Calculated properties

PBEsol run on rock-salt scandium phosphide (Fm-3m, cubic) finished: lattice parameter a = 5.246 Å [experiment: a = 5.312 Å (X-ray diffraction)]
PBE run on KNbO3 (P4mm), N substituting for O (6-fold site), 1 in 24 finished: lattice parameter a = 4.004 Å, c-axis lattice parameter = 4.205 Å, mean nearest-neighbor distance dNN of the dopant site = 1.895 Å, volumetric strain based on volume per atom = 0.101 %
r2SCAN run on ordered Hf0.25Zr0.75O2 (I-42m, tetragonal), Y incorporated on the Zr sublattice (site 2 of 2), 8.33% Y-doped finished: lattice parameter a = 5.104 Å, c-axis lattice parameter = 10.44 Å, mean distance between the dopant and its 4 nearest neighbours = 2.248 Å, volumetric strain based on volume per atom = 1.016 %
PBE run on ordered Ga0.5Al0.5Sb (Cm, monoclinic) finished: lattice parameter a = 14.60 Å, cell length b = 4.403 Å, c-axis lattice parameter = 7.619 Å, density = 4.688 g/cm^3, average nearest-neighbor distance ⟨dNN⟩ = 2.693 Å, β (conventional cell) = 100.1 °